Simulation summary

| Crystal | Symmetry | Case | Theory | Remark | Result | measured |
|---|---|---|---|---|---|---|
| (0 1 0)-oriented Sn4Cu2Ni surface | C2/m | slab thickness = 4.1 Å | PBEsol | - | electronic density of states near the Fermi level (within about 0.2 eV) 0.582 states/eV per atom | - |
| SnGeTe2 | Fdd2 | neutral Ge vacancy, 32-atom cell, from the pure elements | WC | doubtful: it includes the strain energy of another functional's geometry | E_form 0.85 eV | - |
| CoIrGe2 | Fm-3m | - | PBEsol | doubtful: the average over energy may be far from the value at the Fermi level itself, and can even change the other way | electronic density of states near the Fermi level (within about 0.4 eV) 0.649 states/eV per atom; DOS spin polarization near EF -28.60 % | - |
| (1 0 0)-oriented Ni2LaGeN surface | Cmcm | slab thickness = 3.7 Å | PBEsol | - | E_surf 1.47 J/m^2 | - |
| Ti2CaO4 | Cmcm | point defect Mg_{Ca}, substituted fraction x = 1/6 | r2SCAN | - | cell length a 3.043 Å; b 9.687 Å; lattice parameter c 10.02 Å; average nearest-neighbor distance at the 6-coordinate dopant site 2.231 Å; per-atom volume change ΔV/V0 -1.280 % | - |
| Ti2Ba2O5 | P4/mmm | neutral point defect V_{Ti}, 36-atom supercell, elemental reference states | optB88-vdW | doubtful: it includes the strain energy of another functional's geometry | E_form 3.28 eV | - |
| SnSi3CGe3 | R3m | Ga substituting for Sn, 1 in 4 | HSE06 | doubtful: it includes the strain energy of another functional's geometry | substitution energy E_sub 0.16 eV | - |
| ordered HfGa0.5Al1.5 | R-3m | - | PBEsol+SOC | - | electronic density of states near the Fermi level (within about 0.4 eV) 0.359 states/eV per atom | - |
| NbTa2TiC4 | P4/mmm | neutral point defect Nb_{Ti}, supercell of 32 atoms | vdW-DF-cx | - | electronic density of states near the Fermi level (within about 0.4 eV) 0.327 states/eV per atom | - |
| WTa7 | Cmmm | - | r2SCAN | - | volume per atom 17.8 Å³ per atom | - |
| Hf5Co4Zn | P4/mmm | (110) surface, 8.9 Å film | r2SCAN | - | net magnetization 0.18 μB/atom | - |
| (1 0 0)-oriented Al4CuNiRu2 surface | I4mm | slab thickness = 8.0 Å | SevenNet-0 (machine-learned potential) | - | E_surf 1.54 J/m^2 | - |
| BeCdSe2 | Pmc21 | (110) surface, 13.5 Å film | HSE06 | - | ionization potential 6.23 eV | - |
| (10-10)-oriented Ru6Nb2TaTi3 surface | P-3m1 | slab thickness = 11.4 Å | r²SCAN+SOC | - | electronic density of states near the Fermi level (within about 0.2 eV) 0.689 states/eV per atom | - |
| AlZr3N | Cmcm | point defect W_{Zr} (15-fold site), substituted fraction x = 1/18 | r2SCAN | - | electronic density of states near the Fermi level (within about 0.4 eV) 0.504 states/eV per atom | - |
| ordered YTe0.5S0.5 | R3m | - | PBEsol | - | electronic density of states near the Fermi level (within about 0.2 eV) 0.175 states/eV per atom; average Fermi velocity 3.302 10⁵ m/s; VRH shear modulus G 50.08 GPa; modulus of elasticity (Hill average) 125.2 GPa; single-crystal elastic constant C11 133.3 GPa; single-crystal elastic constant C12 45.43 GPa | - |
| Hf2SeTe3 | Pm | sheet, 1 layer | vdW-DF3-opt2 | - | electronic density of states near the Fermi level (within about 0.2 eV) 0.197 states/eV per atom | - |
| Au5LuY2 | Amm2 | - | PET-OMAD-S (machine-learned potential) | - | volume per atom 21.2 Å³ per atom | - |
| ZnV2O4 | I41/amd | Cd substituting for Zn, 1 in 4 | r²SCAN+D3(BJ)-ATM | not the ground state | substitution energy E_sub 1.02 eV | - |
| ordered Hf0.5Ti1.5BiP | P3m1 | - | MACE-MPA-0 (machine-learned potential) | - | volume per atom 19.4 Å³ per atom | - |
| (1 1 0)-oriented Zn2CaSb2 surface | Amm2 | slab thickness = 12.2 Å | LDA | doubtful: the cells may differ in a second way, such as a distortion that only some of them made, so their differences needn't come from the stated change | computed energy gap 0.52 eV | bulk Zn2CaSb2 (P-3m1): band gap 0.26 eV (polycrystal, thermal gap from the Seebeck maximum) |
| SnGa4Sb2Se | I-42m | point defect Bi_{Sb}, substituted fraction x = 1/10 | HSEsol | - | computed max. energy gap near EF 0.713 eV; computed HOMO-LUMO energy gap ΔEHL 0.713 eV | - |
| CaScSn6 | P4/mmm | Nb substituting for Sc, 1 in 4 | r2SCAN | - | substitution energy E_sub 2.58 eV | - |
| (1 1 0)-oriented NiThSi surface | I41md | slab thickness = 10.0 Å | MS-PBEl | doubtful: it includes the strain energy of another functional's geometry | E_surf 1.55 J/m^2 | - |